Simulation summary

When Ni4W [I4/m] (+1.2% uniaxial strain along [110]) is calculated with r2SCAN meta-GGA, the DOS within ~0.2 eV of E_F is 0.858 states/eV per atom, the strain energy E_s is 1.073 meV/atom and the applied uniaxial stress (σ > 0 for tension) is 2.762 GPa.

When Cu3Pd2Co2 [Imm2] (-1% uniaxial strain along [100]) is calculated with HSEsol, the DOS within ~0.2 eV of E_F is 0.293 states/eV per atom, the electron spin polarization in an energy window around E_F is -29.68 % and the maximum atom-resolved spin moment is 2.390 μB.

We ran PBEsol+SOC on NiUC2 [P4/nmm] and found that its DOS within ~0.2 eV of E_F is 1.448 states/eV per atom, its maximum atom-resolved spin moment is 0.331 μB and its maximum absolute local orbital moment is 0.421 μB.

When Sn4GeSiC2 [Pm] (at 8 GPa) is calculated with SCAN, the DOS within ~0.2 eV of E_F is 0.212 states/eV per atom.

We ran DFT-LDA on Ca2IrAlO6 [C2/m] (on the lattice of Ca2IrGaO6) (remark: doubtful: the cells may be in different spin or electronic states, so their differences needn't come from the stated change) and found that its DOS within ~0.2 eV of E_F is 0.661 states/eV per atom.

We ran HSE06 hybrid DFT on In2NiYb [Cmcm] (-3% uniaxial strain along [010]) and found that its DOS within ~0.2 eV of E_F is 0.331 states/eV per atom.

We ran r2SCAN meta-GGA on Mn3N2 [I4/mmm] (+2% biaxial strain in the (001) plane) (remark: not the ground state) and found that its DOS within ~0.2 eV of E_F is 0.512 states/eV per atom, its electron spin polarization in an energy window around E_F is 6.94 % and its maximum atom-resolved spin moment is 3.144 μB. As measured, unstrained Mn3N2 (I4/mmm) has an ordered moment of 3.4 μB (for Mn, 11 K, neutron powder diffraction).

When AlZr6Si [P-6m2] is calculated with optB88-vdW, the DOS within ~0.2 eV of E_F is 0.668 states/eV per atom.

We ran DFT-LDA on Mn2CaSb2 [P-3m1] (remark: not the ground state) and found that its DOS within ~0.2 eV of E_F is 1.125 states/eV per atom, its electron spin polarization in an energy window around E_F is -35.23 %, its maximum atom-resolved spin moment is 2.662 μB, its E_MCA (positive: easy axis, negative: easy plane) is -0.188 meV/atom, its magneto-crystalline anisotropy energy (MAE) per volume (positive values favour an easy axis) is -1.312 MJ/m³ and its atomic orbital magnetic moment (most magnetic element) is 0.056 μB. Experimentally, it has an ordered moment of 2.8 μB (trigonal CaAl2Si2-type, for Mn, neutron diffraction).

When NiMnSeS [Pmm2] (+2% uniaxial strain along [010]) is calculated with DFT-LDA, the DOS within ~0.2 eV of E_F is 0.636 states/eV per atom and the average Fermi velocity is 2.755 10⁵ m/s.

When Al3Fe5 [Im-3m] is calculated with HSEsol, the DOS within ~0.2 eV of E_F is 0.231 states/eV per atom, the electron spin polarization in an energy window around E_F is 0.18 % and the maximum atom-resolved spin moment is 2.997 μB.

When Mn2LaGeSi [I4mm] (+1.5% biaxial strain in the (001) plane, other dimensions held) is calculated with MS-PBEl, the DOS within ~0.2 eV of E_F is 0.725 states/eV per atom, the electron spin polarization in an energy window around E_F is -32.29 % and the maximum atom-resolved spin moment is 3.524 μB.